Relaxed structures from a DFT study of interstitial Pd in GeO2 (P3121)

They can include metastable forms and reference structures, such as a clean host or a free molecule. Learned potentials proposed many of the starting structures, and made any amorphous part.

A periodic cell (Ge54O108Pd, charge -2), relaxed in r2SCAN with forces of up to 0.17 eV/Å left:
163
Lattice="7.4813 -4.3193 -11.3487 0 8.6387 -11.3487 7.4813 4.3193 11.3487" pbc="T T T"
O 7.082 2.963 -18.886
Ge 6.697 2.517 -17.133
O 8.515 2.277 -17.027
O 5.921 4.051 -16.562
O 3.747 5.615 -15.636
O 8.67 5.698 -15.601
O 6.313 1.658 -15.404
Ge 4.838 4.278 -15.21
Ge 9.726 4.374 -15.094
Ge 7.138 0.174 -15.034
O 6.176 7.309 -14.672
O 11.146 7.333 -14.59
O 8.636 3.171 -14.444
O 8.383 0.364 -13.786
O 5.753 4.668 -13.736
O 10.774 4.725 -13.703
Ge 6.4 6.232 -13.286
Ge 8.892 1.953 -13.213
Ge 11.374 6.285 -13.182
O 3.06 6.068 -12.808
O 8.085 6.056 -12.809
O 5.549 1.623 -12.729
O 5.595 6.927 -11.88
O 8.039 2.516 -11.77
O 10.524 6.966 -11.788
Ge 3.912 6.725 -11.404
Ge 8.845 -1.959 -11.343
Ge 6.352 2.332 -11.325
Ge 11.354 2.43 -11.3
Ge 8.839 6.699 -11.346
O 3.388 8.334 -10.912
O 8.186 -0.406 -10.834
O 5.739 3.902 -10.844
O 10.683 3.967 -10.788
O 8.178 8.252 -10.841
O 13.305 8.226 -10.665
O 3.708 5.622 -10.055
O 8.685 -3.068 -9.99
O 13.671 5.489 -9.994
O 8.556 5.603 -10.001
O 6.094 1.269 -9.939
O 11.162 1.33 -9.925
Ge 7.13 -0.066 -9.46
Ge 4.695 4.308 -9.474
Ge 2.274 8.549 -9.542
Ge 9.601 4.31 -9.414
Ge 7.162 8.6 -9.437
Ge 12.134 8.454 -9.346
O 1.468 7.056 -9.242
O 6.107 -1.41 -8.993
O 8.553 2.92 -9.044
O 3.622 2.991 -8.989
O 11.277 7.007 -8.891
O 6.083 7.306 -8.943
O 5.669 4.669 -8.052
O 3.152 8.985 -8.061
O 8.079 0.337 -8.027
O 8.164 8.985 -8.034
O 10.426 4.604 -7.919
O 12.788 9.154 -7.878
Ge 8.714 1.923 -7.603
Ge 6.246 -2.39 -7.524
Ge 3.737 1.986 -7.542
Ge 6.225 6.256 -7.514
Ge 1.208 6.405 -7.538
Ge 11.524 5.977 -7.386
O 3.019 6.146 -7.247
O 7.931 -2.621 -7.06
O 10.367 1.598 -7.077
O 7.908 6.025 -7.07
O 5.399 1.729 -7.022
Pd 13.273 4.796 -6.447
O 12.867 2.516 -6.274
O 10.455 -1.674 -6.209
O 5.476 -1.548 -6.17
O 2.882 2.706 -6.166
O 7.926 2.655 -6.2
O 10.485 6.952 -6.227
O 5.404 6.92 -6.113
Ge 8.793 -1.924 -5.688
Ge 11.194 2.324 -5.709
Ge 1.221 2.406 -5.653
Ge 6.267 2.427 -5.659
Ge 3.664 6.723 -5.736
Ge 8.838 6.723 -5.744
Ge 3.833 -1.911 -5.648
O 3.17 -0.35 -5.159
O 8.206 -0.331 -5.194
O 0.319 3.856 -5.23
O 10.629 3.9 -5.192
O 5.66 3.999 -5.173
O 8.166 8.28 -5.215
O 3.277 8.345 -5.126
O 11.093 1.317 -4.268
O 6.141 1.361 -4.255
O 3.554 5.675 -4.287
O 8.628 5.684 -4.305
O 1.127 1.376 -4.221
O 6.138 9.977 -4.247
Ge 2.17 0.033 -3.763
Ge 7.19 0.024 -3.795
Ge 12.168 0.014 -3.772
Ge 4.642 4.398 -3.784
Ge 9.65 4.355 -3.793
Ge 7.193 8.637 -3.794
O 3.659 3.016 -3.295
O 8.615 3.026 -3.27
O 6.143 7.334 -3.262
O 11.209 7.331 -3.322
O 8.631 11.639 -3.298
O 13.548 3.183 -3.135
O 3.196 0.403 -2.375
O 8.206 0.386 -2.395
O 13.231 0.427 -2.432
O 5.67 4.727 -2.382
O 10.697 4.703 -2.418
O 8.224 9.005 -2.401
Ge 8.852 1.944 -1.896
Ge 3.85 1.964 -1.894
Ge 13.819 1.99 -1.87
Ge 11.393 6.25 -1.948
Ge 6.339 6.274 -1.87
Ge 8.851 10.573 -1.905
O 0.54 1.732 -1.425
O 5.524 1.688 -1.416
O 10.529 1.705 -1.426
O 8.017 6.005 -1.408
O 3.085 6.05 -1.367
O 5.569 10.425 -1.36
O 8.028 2.598 -0.474
O 3.03 2.659 -0.492
O 10.556 6.893 -0.526
O 8.051 11.281 -0.507
O 13.008 2.487 -0.385
O 5.549 6.965 -0.448
Ge 6.35 2.35 -0.003
Ge 8.888 6.673 -0.017
Ge 11.329 2.219 0.073
Ge 6.418 11.002 0.09
O 5.694 3.919 0.457
O 8.306 8.231 0.528
O 10.763 3.807 0.588
O 11.018 1.038 1.332
O 8.677 5.573 1.349
O 6.146 1.312 1.405
Ge 4.663 4.257 1.846
Ge 9.696 4.26 1.912
Ge 7.311 8.594 1.956
O 3.609 2.942 2.335
O 6.259 7.201 2.334
O 8.618 2.956 2.391
O 5.678 4.566 3.263
O 10.631 4.711 3.34
O 8.281 8.988 3.355
Ge 6.319 6.131 3.726
Ge 3.786 1.903 3.761
Ge 8.782 1.916 3.811
O 5.454 1.664 4.277
O 10.445 1.743 4.316
O 7.949 5.894 4.329
O 7.936 2.628 5.185
Ge 6.271 2.366 5.675
O 5.643 3.944 6.143

A periodic cell (Ge24O48Pd, charge -2), relaxed in r2SCAN with forces of up to 0.23 eV/Å left:
73
Lattice="-4.9875 -8.6387 0 -9.9751 0 0 0 0 -11.3487" pbc="T T T"
Ge -13.483 -6.226 -11.302
Ge -6.086 -2.07 -11.268
Ge -8.536 -6.347 -11.186
O -2.127 -0.547 -11.033
O -4.312 -4.764 -10.759
O -9.166 -4.747 -10.78
O -6.65 -0.459 -10.82
O -11.24 -3.022 -9.993
O -8.799 -7.467 -9.863
O -13.57 -7.289 -9.909
O -6.342 -3.135 -9.892
Ge -5.401 -4.542 -9.356
Ge -10.204 -4.317 -9.425
Ge -7.64 -0.042 -9.417
Ge -2.689 -0.177 -9.342
O -3.751 -1.669 -9.14
O -8.638 -1.416 -9.001
O -6.001 -8.357 -8.86
O -11.227 -5.673 -8.945
O -6.504 -5.752 -8.781
O -11.614 -8.292 -8.011
O -4.356 -4.17 -7.976
O -9.232 -3.945 -8.009
Ge -3.569 -2.63 -7.663
Ge -6.265 -7.076 -7.515
Ge -11.076 -6.686 -7.507
Ge -8.658 -2.359 -7.508
O -4.516 -7.038 -7.051
O -1.958 -3.009 -7.064
O -7 -2.624 -6.972
O -9.43 -6.847 -6.877
Pd -7.962 -8.629 -6.822
O -4.431 -1.781 -6.284
O -11.987 -6.022 -6.162
O -9.562 -1.577 -6.233
O -6.846 -5.897 -6.079
Ge -1.36 -1.653 -5.911
Ge -3.706 -6.258 -5.724
Ge -6.083 -1.92 -5.655
Ge -8.493 -6.077 -5.528
O -4.271 -4.677 -5.183
O -9.22 -4.516 -5.165
O -6.633 -0.319 -5.151
O -1.478 -0.146 -4.768
O -11.373 -2.772 -4.42
O -13.723 -7.231 -4.239
O -6.247 -2.937 -4.215
O -8.775 -7.153 -4.123
Ge -10.344 -4.063 -3.869
Ge -12.64 -8.523 -3.762
Ge -5.265 -4.333 -3.779
Ge -7.71 -8.479 -3.587
O -11.255 -5.486 -3.31
O -8.657 -1.23 -3.256
O -6.307 -5.611 -3.158
O -3.804 -1.201 -3.225
O -11.627 -8.103 -2.38
O -4.206 -3.955 -2.421
O -9.328 -3.798 -2.432
O -6.784 -8.174 -2.119
Ge -10.978 -6.527 -1.912
Ge -3.596 -2.383 -1.923
Ge -8.602 -2.307 -1.865
Ge -6.059 -6.633 -1.726
O -1.919 -2.705 -1.484
O -9.34 -6.844 -1.351
O -4.363 -6.911 -1.346
O -6.971 -2.682 -1.331
O -11.844 -5.885 -0.496
O -4.456 -1.833 -0.498
O -9.476 -1.61 -0.496
O -6.862 -5.981 -0.3
Ge -1.182 -1.947 -0.053

A periodic cell (Ge24O48Pd, charge -1, atomic moments summing to 0.9 μB), relaxed in r2SCAN with forces of up to 0.30 eV/Å left:
73
Lattice="-4.9875 -8.6387 0 -9.9751 0 0 0 0 -11.3487" pbc="T T T"
Ge -3.641 -6.285 -11.27
Ge -6.076 -1.861 -11.336
Ge -1.114 -1.889 -11.327
O -4.304 -4.702 -10.873
O -9.153 -4.628 -10.882
O -6.74 -0.305 -10.842
O -1.646 -0.307 -10.78
O -8.706 -7.25 -9.969
O -11.268 -2.954 -9.924
O -6.264 -2.908 -9.919
O -13.647 -7.199 -9.76
Ge -10.179 -4.263 -9.484
Ge -12.632 -8.581 -9.361
Ge -7.676 -8.561 -9.41
Ge -5.231 -4.25 -9.446
O -11.173 -5.645 -9.044
O -6.292 -5.551 -8.911
O -3.745 -1.243 -8.934
O -8.725 -1.224 -8.842
O -4.145 -3.895 -8.095
O -11.498 -8.257 -8.05
O -6.63 -8.208 -8.031
O -9.258 -3.852 -8.046
Ge -10.838 -6.669 -7.638
Ge -6.063 -6.621 -7.526
Ge -8.629 -2.324 -7.459
Ge -3.574 -2.32 -7.54
O -9.153 -6.693 -7.204
O -4.361 -6.792 -7.061
O -6.966 -2.681 -6.998
O -1.916 -2.432 -6.978
O -11.696 -5.996 -6.24
O -4.459 -1.683 -6.173
O -6.87 -6.086 -6.054
O -9.453 -1.6 -6.069
Ge -13.369 -6.057 -5.772
Ge -6.09 -1.99 -5.62
Ge -8.628 -6.378 -5.476
Ge -1.157 -1.752 -5.523
O -9.272 -4.721 -5.216
O -3.886 -4.462 -5.207
O -6.878 -0.467 -5.238
O -1.719 -0.207 -4.882
O -9.373 -7.897 -4.824
O -13.617 -7.179 -4.374
O -6.177 -3.053 -4.223
O -11.258 -2.917 -4.204
Pd -5.812 -6.588 -4.093
Ge -12.711 -8.601 -3.799
Ge -5.076 -4.408 -3.795
Ge -10.196 -4.26 -3.8
Ge -8.068 -8.45 -3.661
O -7.846 -6.535 -3.7
O -11.258 -5.572 -3.281
O -3.9 -1.355 -3.265
O -8.847 -1.186 -3.211
O -11.71 -8.211 -2.404
O -9.169 -3.883 -2.405
O -4.173 -3.969 -2.32
O -7.042 -8.48 -2.109
Ge -6.092 -6.984 -1.851
Ge -11.133 -6.63 -1.882
Ge -3.586 -2.372 -1.872
Ge -8.59 -2.315 -1.865
O -9.49 -6.939 -1.353
O -6.905 -2.518 -1.4
O -1.923 -2.644 -1.343
O -4.478 -7.259 -1.127
O -6.909 -5.97 -0.623
O -11.993 -5.944 -0.51
O -9.396 -1.708 -0.422
O -4.388 -1.687 -0.435
Ge -8.553 -6.209 -0.046

A periodic cell (Ge24O48Pd), relaxed in r2SCAN with forces of up to 0.25 eV/Å left:
73
Lattice="-4.9875 -8.6387 0 -9.9751 0 0 0 0 -11.3487" pbc="T T T"
Ge -8.468 -6.358 -11.324
Ge -11.03 -2.138 -11.268
O -4.177 -4.055 -11.19
Ge -6.131 -1.945 -11.201
O -9.016 -4.784 -10.779
O -6.911 -0.43 -10.761
O -1.545 -0.558 -10.559
Pd -5.053 -7.732 -10.25
O -8.78 -7.488 -10.008
O -3.906 -6.151 -9.983
O -11.237 -3.277 -9.954
O -6.162 -3.068 -9.848
Ge -5.039 -4.458 -9.586
Ge -8.143 -0.167 -9.482
Ge -10.117 -4.529 -9.406
Ge -2.817 -0.137 -9.342
O -11.15 -5.901 -9.071
O -6.339 -5.597 -8.997
O -8.772 -1.772 -9.005
O -3.821 -1.505 -8.969
O -12.101 -8.351 -8.066
O -4.136 -4.121 -8.081
O -6.908 -8.264 -7.924
O -9.232 -4.212 -7.912
Ge -11.252 -6.883 -7.612
Ge -6.209 -6.663 -7.588
Ge -8.577 -2.623 -7.487
Ge -3.624 -2.541 -7.535
O -1.926 -2.635 -7.077
O -9.607 -7.173 -7.004
O -4.57 -6.988 -7.043
O -6.907 -2.768 -6.961
O -12.023 -6.018 -6.268
O -7.074 -6.002 -6.207
O -9.399 -1.786 -6.157
O -4.428 -1.784 -6.157
Ge -8.729 -6.331 -5.715
Ge -3.689 -6.271 -5.699
Ge -11.085 -1.935 -5.677
Ge -6.105 -1.937 -5.637
O -9.269 -4.721 -5.231
O -4.321 -4.702 -5.193
O -1.714 -0.362 -5.18
O -6.705 -0.342 -5.185
O -13.772 -7.315 -4.268
O -11.277 -2.969 -4.254
O -8.763 -7.317 -4.242
O -6.263 -2.901 -4.161
Ge -12.677 -8.603 -3.76
Ge -7.692 -8.631 -3.766
Ge -10.222 -4.301 -3.814
Ge -5.239 -4.266 -3.753
O -11.21 -5.688 -3.375
O -6.336 -5.537 -3.201
O -8.694 -1.313 -3.238
O -3.746 -1.297 -3.24
O -6.587 -8.264 -2.417
O -11.663 -8.23 -2.358
O -9.222 -3.951 -2.398
O -4.141 -3.905 -2.416
Ge -10.958 -6.676 -1.938
Ge -5.971 -6.697 -1.935
Ge -8.519 -2.421 -1.874
Ge -3.691 -2.305 -1.784
O -4.252 -6.676 -1.51
O -9.283 -6.913 -1.44
O -6.895 -2.716 -1.281
O -2.014 -2.584 -1.309
O -11.728 -5.792 -0.601
O -9.416 -1.776 -0.486
O -4.561 -1.427 -0.527
O -6.722 -6.332 -0.345
Ge -3.468 -5.616 -0.304

A periodic cell (Ge54O108Pd), relaxed in r2SCAN:
163
Lattice="7.4813 -4.3193 -11.3487 0 8.6387 -11.3487 7.4813 4.3193 11.3487" pbc="T T T"
O 8.034 5.874 -18.34
O 8.016 2.567 -17.485
Ge 6.347 2.337 -16.992
O 5.708 3.911 -16.524
O 6.14 1.327 -15.551
O 3.685 5.679 -15.601
O 8.709 5.663 -15.566
Ge 9.762 4.322 -15.143
Ge 4.74 4.362 -15.122
Ge 7.206 0.017 -15.047
O 8.749 2.947 -14.718
O 6.208 7.317 -14.669
O 11.177 7.28 -14.608
O 5.83 4.739 -13.786
O 8.243 0.404 -13.667
O 10.742 4.652 -13.709
Ge 8.955 1.964 -13.269
Ge 11.388 6.213 -13.214
Ge 6.362 6.33 -13.209
O 5.681 1.968 -12.842
O 3.117 5.915 -12.681
O 8.026 6.03 -12.712
O 8.183 2.853 -11.938
O 5.499 7.175 -11.926
O 10.565 6.896 -11.809
Ge 6.471 3.018 -11.636
Ge 8.839 -1.937 -11.256
Ge 3.943 6.636 -11.272
Ge 8.898 6.639 -11.305
O 5.747 4.57 -11.185
O 8.104 -0.409 -10.788
O 10.879 3.916 -10.805
O 3.204 8.183 -10.838
O 8.299 8.208 -10.778
O 13.284 8.175 -10.78
Pd 4.919 0.916 -10.221
O 11.187 1.256 -9.965
O 6.054 2.501 -9.955
O 8.71 5.513 -9.957
O 13.725 5.533 -9.956
O 8.707 -3.026 -9.873
O 3.794 5.585 -9.867
Ge 4.91 4.186 -9.567
Ge 6.863 -0.15 -9.51
Ge 9.776 4.202 -9.451
Ge 12.238 8.446 -9.383
Ge 2.232 8.563 -9.426
Ge 7.224 8.553 -9.423
O 8.759 2.829 -9.07
O 6.187 -1.729 -9.016
O 3.611 3.051 -8.979
O 11.194 7.096 -8.959
O 6.195 7.206 -8.974
O 1.17 7.249 -8.923
O 7.886 0.318 -8.103
O 5.824 4.566 -8.088
O 10.701 4.535 -7.982
O 3.26 8.918 -8.027
O 8.194 8.903 -7.98
O 13.161 8.786 -7.914
Ge 8.714 1.799 -7.642
Ge 3.756 2.003 -7.56
Ge 6.37 6.149 -7.566
Ge 6.362 -2.591 -7.502
Ge 11.348 6.099 -7.506
Ge 1.372 6.186 -7.528
O 10.358 1.492 -7.043
O 5.404 1.666 -7.049
O 13.021 5.884 -7.01
O 3.038 5.965 -7.021
O 8.047 5.966 -7.049
O 7.948 2.616 -6.269
O 5.546 -1.752 -6.173
O 10.52 -1.732 -6.159
O 12.874 2.594 -6.207
O 5.557 6.869 -6.173
O 2.963 2.696 -6.146
O 10.541 6.872 -6.138
Ge 8.851 -1.957 -5.652
Ge 3.871 -1.913 -5.664
Ge 11.21 2.289 -5.715
Ge 6.299 2.388 -5.713
Ge 3.885 6.686 -5.658
Ge 8.857 6.679 -5.658
Ge 1.313 2.389 -5.626
O 8.228 -0.37 -5.211
O 3.259 -0.344 -5.16
O 10.629 3.878 -5.223
O 5.695 3.958 -5.193
O 3.298 8.285 -5.194
O 8.255 8.265 -5.177
O 0.677 3.951 -5.13
O 6.191 1.358 -4.277
O 1.178 1.317 -4.226
O 11.134 1.306 -4.243
O 3.71 5.673 -4.218
O 8.705 5.658 -4.221
O 6.188 9.949 -4.235
Ge 7.227 0.02 -3.807
Ge 12.193 -0.011 -3.754
Ge 4.736 4.319 -3.754
Ge 9.75 4.318 -3.763
Ge 7.261 8.636 -3.763
Ge 2.252 0.006 -3.747
O 6.228 7.293 -3.282
O 8.736 11.601 -3.251
O 3.68 3.011 -3.239
O 8.694 3.027 -3.211
O 13.675 2.988 -3.202
O 11.106 7.43 -3.21
O 13.21 0.343 -2.352
O 8.238 0.366 -2.393
O 5.804 4.658 -2.384
O 10.879 4.693 -2.44
O 8.276 8.983 -2.364
O 3.256 0.382 -2.349
Ge 8.862 1.915 -1.855
Ge 6.456 6.218 -1.903
Ge 11.449 6.277 -1.933
Ge 8.95 10.533 -1.859
Ge 13.881 1.886 -1.842
Ge 3.858 1.951 -1.834
O 5.545 1.721 -1.379
O 10.535 1.684 -1.354
O 3.127 6.008 -1.398
O 8.152 6.013 -1.445
O 5.582 10.294 -1.388
O 0.577 1.645 -1.326
O 5.654 6.866 -0.466
O 8.095 11.201 -0.464
O 13.024 2.535 -0.432
O 3.028 2.642 -0.433
O 8.066 2.571 -0.424
O 10.675 6.653 -0.362
Ge 6.384 2.324 0.047
Ge 8.936 6.604 0.019
Ge 3.971 6.66 0.015
Ge 6.429 10.943 0.019
Ge 11.392 2.178 0.096
O 8.361 8.172 0.55
O 5.787 3.892 0.565
O 10.897 3.766 0.787
O 8.632 5.465 1.332
O 11.134 1.081 1.437
O 6.176 1.232 1.419
Ge 4.715 4.242 1.92
Ge 7.283 8.537 1.911
Ge 9.633 4.203 2.011
O 8.622 2.843 2.414
O 3.673 2.908 2.392
O 6.215 7.213 2.363
O 8.232 8.926 3.346
O 5.678 4.625 3.351
O 10.526 4.732 3.427
Ge 3.857 1.86 3.804
Ge 6.299 6.204 3.811
Ge 8.822 1.827 3.859
O 5.535 1.662 4.306
O 10.518 1.693 4.297
O 7.96 5.987 4.344
O 8.018 2.591 5.227
Ge 6.338 2.368 5.708
O 5.726 3.943 6.195

A periodic cell (Ge24O48Pd, charge -1, atomic moments summing to 0.9 μB), relaxed in r2SCAN with forces of up to 0.39 eV/Å left:
73
Lattice="-4.9875 -8.6387 0 -9.9751 0 0 0 0 -11.3487" pbc="T T T"
Ge -8.515 -6.322 -11.326
O -4.155 -3.938 -11.273
Ge -11.069 -2.146 -11.268
Ge -6.119 -1.919 -11.209
O -9.078 -4.756 -10.775
O -6.864 -0.414 -10.751
O -1.698 -0.582 -10.663
Pd -5.104 -7.728 -10.253
O -8.798 -7.436 -9.994
O -3.991 -5.955 -9.994
O -11.261 -3.259 -9.922
O -6.153 -3.053 -9.867
Ge -5.025 -4.427 -9.598
Ge -8.124 -0.127 -9.452
Ge -10.149 -4.52 -9.374
Ge -2.842 -0.113 -9.37
O -11.158 -5.91 -9.03
O -8.684 -1.814 -9.02
O -6.379 -5.499 -8.949
O -3.871 -1.448 -8.938
O -4.128 -4.069 -8.083
O -11.974 -8.439 -8.012
O -6.926 -8.26 -7.946
O -9.258 -4.223 -7.88
Ge -6.176 -6.668 -7.651
Ge -11.211 -6.928 -7.586
Ge -8.537 -2.643 -7.504
Ge -3.627 -2.499 -7.528
O -4.54 -7.007 -7.077
O -1.922 -2.604 -7.088
O -9.559 -7.18 -6.98
O -6.884 -2.815 -6.929
O -12 -6.044 -6.253
O -7.006 -6.06 -6.207
O -9.365 -1.81 -6.161
O -4.414 -1.776 -6.119
Ge -8.657 -6.364 -5.702
Ge -3.679 -6.295 -5.723
Ge -11.05 -1.956 -5.686
Ge -6.097 -1.941 -5.628
O -9.197 -4.758 -5.198
O -4.324 -4.729 -5.221
O -6.699 -0.355 -5.154
O -1.673 -0.393 -5.15
O -13.78 -7.333 -4.284
O -11.252 -3.023 -4.289
O -8.722 -7.356 -4.232
O -6.254 -2.912 -4.157
Ge -12.701 -8.622 -3.752
Ge -10.195 -4.342 -3.816
Ge -5.244 -4.295 -3.782
Ge -2.676 -0.037 -3.74
O -11.202 -5.718 -3.381
O -6.356 -5.553 -3.235
O -8.715 -1.335 -3.232
O -3.706 -1.348 -3.22
O -4.128 -3.941 -2.467
O -6.573 -8.263 -2.395
O -9.219 -3.969 -2.39
O -11.709 -8.238 -2.339
Ge -11.007 -6.684 -1.918
Ge -5.998 -6.673 -1.925
Ge -8.539 -2.43 -1.852
Ge -3.693 -2.372 -1.753
O -4.279 -6.624 -1.52
O -9.33 -6.912 -1.429
O -6.907 -2.708 -1.28
O -1.996 -2.637 -1.336
O -11.763 -5.775 -0.601
O -4.564 -1.398 -0.574
O -9.451 -1.788 -0.481
O -6.792 -6.232 -0.391
Ge -3.504 -5.545 -0.316

A periodic cell (Ge54O108Pd, charge -1, atomic moments summing to 0.9 μB), relaxed in r2SCAN:
163
Lattice="7.4813 -4.3193 -11.3487 0 8.6387 -11.3487 7.4813 4.3193 11.3487" pbc="T T T"
O 8.037 5.83 -18.312
O 8.014 2.573 -17.494
Ge 6.34 2.343 -17.017
O 5.702 3.915 -16.554
O 6.135 1.321 -15.586
O 3.686 5.694 -15.64
O 8.718 5.68 -15.552
Ge 4.73 4.372 -15.158
Ge 7.198 0.012 -15.073
Ge 9.745 4.321 -15.134
O 8.73 2.949 -14.713
O 6.204 7.293 -14.672
O 11.167 7.292 -14.594
O 5.832 4.74 -13.832
O 8.202 0.413 -13.675
O 10.733 4.651 -13.703
Ge 8.887 1.974 -13.246
Ge 11.367 6.217 -13.206
Ge 6.331 6.318 -13.187
O 5.641 2.046 -12.849
O 3.098 5.949 -12.694
O 8.009 6.054 -12.711
O 5.463 7.274 -11.983
O 8.122 2.889 -11.935
O 10.543 6.888 -11.796
Ge 6.406 3.135 -11.655
Ge 8.847 -1.909 -11.255
O 5.747 4.739 -11.273
Ge 8.874 6.644 -11.292
Ge 3.938 6.686 -11.299
O 3.194 8.227 -10.854
O 8.178 -0.377 -10.787
O 10.823 3.924 -10.804
O 8.298 8.226 -10.773
O 13.247 8.213 -10.798
Pd 4.879 0.934 -10.239
O 5.942 2.717 -9.974
O 8.707 -3.015 -9.881
O 11.188 1.28 -9.949
O 8.675 5.522 -9.942
O 13.688 5.586 -9.94
O 3.776 5.651 -9.886
Ge 4.901 4.256 -9.588
Ge 6.881 -0.076 -9.519
Ge 9.734 4.202 -9.435
Ge 12.22 8.508 -9.389
Ge 2.233 8.586 -9.433
Ge 7.222 8.612 -9.429
O 6.271 -1.736 -9.058
O 8.746 2.817 -9.037
O 11.168 7.156 -8.97
O 6.175 7.285 -8.968
O 3.552 3.191 -8.935
O 1.172 7.269 -8.93
O 7.996 0.243 -8.07
O 5.801 4.656 -8.095
O 10.689 4.573 -7.993
O 3.263 8.938 -8.032
O 8.187 8.969 -7.988
O 13.145 8.809 -7.917
Ge 8.74 1.755 -7.619
Ge 3.776 2.032 -7.627
Ge 6.364 6.218 -7.57
Ge 6.391 -2.568 -7.543
Ge 11.339 6.14 -7.533
Ge 1.377 6.205 -7.539
O 5.418 1.686 -7.085
O 8.045 6.028 -7.062
O 10.407 1.525 -7.035
O 13.012 5.901 -7.04
O 3.042 5.992 -7.03
O 7.967 2.598 -6.256
O 5.561 -1.733 -6.206
O 10.518 -1.72 -6.16
O 12.913 2.577 -6.177
O 2.994 2.674 -6.163
O 5.558 6.917 -6.16
O 10.545 6.9 -6.149
Ge 8.847 -1.955 -5.653
Ge 3.889 -1.891 -5.696
Ge 11.238 2.308 -5.695
Ge 6.304 2.38 -5.731
Ge 3.886 6.704 -5.659
Ge 8.863 6.708 -5.661
Ge 1.345 2.391 -5.648
O 8.226 -0.372 -5.204
O 3.258 -0.333 -5.177
O 10.676 3.906 -5.205
O 5.71 3.952 -5.197
O 3.287 8.293 -5.183
O 8.255 8.286 -5.167
O 0.696 3.948 -5.14
O 6.173 1.343 -4.3
O 1.178 1.318 -4.25
O 11.13 1.321 -4.225
O 3.709 5.674 -4.234
O 8.705 5.667 -4.239
O 6.172 9.956 -4.236
Ge 2.243 0.003 -3.768
Ge 7.204 0.005 -3.81
Ge 4.725 4.309 -3.778
Ge 9.76 4.34 -3.765
Ge 7.248 8.646 -3.76
Ge 12.186 0.002 -3.737
O 3.663 3.005 -3.266
O 6.211 7.304 -3.289
O 11.087 7.443 -3.258
O 8.715 11.609 -3.262
O 8.705 3.041 -3.232
O 13.666 2.987 -3.219
O 3.242 0.375 -2.365
O 8.217 0.375 -2.403
O 13.222 0.351 -2.35
O 5.769 4.664 -2.393
O 10.859 4.734 -2.425
O 8.259 9 -2.36
Ge 3.851 1.944 -1.86
Ge 8.857 1.919 -1.882
Ge 6.407 6.226 -1.907
Ge 11.412 6.332 -1.934
Ge 8.925 10.555 -1.858
Ge 13.873 1.906 -1.837
O 10.521 1.649 -1.371
O 5.546 1.733 -1.423
O 3.064 6.01 -1.385
O 8.097 6.016 -1.438
O 5.562 10.304 -1.38
O 0.569 1.668 -1.324
O 8.052 2.586 -0.459
O 12.985 2.572 -0.457
O 5.595 6.888 -0.485
O 8.067 11.227 -0.468
O 3.045 2.625 -0.449
O 10.601 6.792 -0.414
Ge 6.369 2.352 0.004
Ge 3.918 6.669 0.014
Ge 8.885 6.663 0.003
Ge 6.4 10.978 0.021
Ge 11.348 2.229 0.071
O 5.763 3.919 0.519
O 8.268 8.224 0.513
O 10.723 3.799 0.65
O 8.602 5.56 1.35
O 11.125 1.154 1.441
O 6.173 1.282 1.394
Ge 4.723 4.261 1.905
Ge 7.244 8.581 1.914
Ge 9.6 4.26 1.974
O 3.685 2.929 2.388
O 8.57 2.922 2.427
O 6.178 7.261 2.384
O 5.719 4.637 3.315
O 8.221 8.953 3.333
O 10.515 4.759 3.389
Ge 3.854 1.88 3.8
Ge 6.311 6.22 3.807
Ge 8.811 1.897 3.852
O 5.534 1.684 4.303
O 10.507 1.732 4.274
O 7.976 6.004 4.322
O 8.012 2.618 5.247
Ge 6.328 2.383 5.714
O 5.7 3.951 6.198

A periodic cell (Ge24O48Pd, charge +1, atomic moments summing to 1 μB), relaxed in r2SCAN:
73
Lattice="-4.9875 -8.6387 0 -9.9751 0 0 0 0 -11.3487" pbc="T T T"
O -9.093 -4.694 -10.938
O -1.711 -0.432 -10.854
O -6.76 -0.326 -10.901
O -4.273 -4.662 -10.811
O -8.725 -7.307 -9.977
O -11.228 -3.119 -9.97
O -6.465 -2.966 -10.047
O -13.72 -7.238 -9.921
Ge -10.054 -4.361 -9.518
Ge -5.457 -4.288 -9.532
Ge -7.75 0 -9.48
Ge -2.714 -0.001 -9.474
O -10.98 -5.824 -9.005
O -6.375 -5.671 -8.985
O -8.826 -1.3 -8.984
O -3.83 -1.279 -8.993
Pd -12.797 -4.897 -8.53
O -11.693 -8.36 -8.07
O -6.685 -8.296 -8.068
O -9.158 -3.962 -8.067
O -4.534 -3.787 -8.054
Ge -6.095 -6.715 -7.573
Ge -8.615 -2.356 -7.58
Ge -10.956 -6.871 -7.524
Ge -3.732 -2.252 -7.54
O -4.39 -6.864 -7.133
O -2.072 -2.65 -7.084
O -6.948 -2.569 -7.081
O -9.306 -7.079 -7.011
O -11.868 -6.039 -6.238
O -6.872 -6.021 -6.152
O -9.491 -1.712 -6.197
O -4.503 -1.588 -6.121
Ge -13.55 -6.248 -5.681
Ge -1.181 -1.966 -5.698
Ge -8.531 -6.277 -5.625
Ge -6.17 -1.907 -5.643
O -9.241 -4.718 -5.229
O -4.175 -4.661 -5.205
O -1.809 -0.397 -5.214
O -6.795 -0.339 -5.162
O -13.803 -7.29 -4.287
O -11.314 -3.035 -4.305
O -6.315 -3.027 -4.293
O -8.747 -7.294 -4.205
Ge -10.253 -4.354 -3.825
Ge -5.232 -4.331 -3.817
Ge -2.761 -0.037 -3.769
Ge -12.783 -8.623 -3.75
O -6.256 -5.689 -3.357
O -11.284 -5.695 -3.333
O -3.817 -1.355 -3.28
O -8.849 -1.322 -3.312
O -6.69 -8.327 -2.397
O -9.24 -3.987 -2.426
O -4.268 -3.983 -2.377
O -11.773 -8.267 -2.349
Ge -6.061 -6.746 -1.958
Ge -11.106 -6.702 -1.892
Ge -8.625 -2.414 -1.94
Ge -3.627 -2.419 -1.883
O -6.928 -2.585 -1.504
O -9.434 -6.984 -1.417
O -4.395 -6.959 -1.422
O -1.954 -2.672 -1.4
O -6.868 -6.062 -0.543
O -11.922 -5.952 -0.504
O -9.409 -1.771 -0.492
O -4.452 -1.732 -0.476
Ge -8.54 -6.299 -0.066
Ge -6.157 -1.891 -0.083
Ge -3.621 -6.223 -0.025
Ge -11.082 -2.004 -0.007
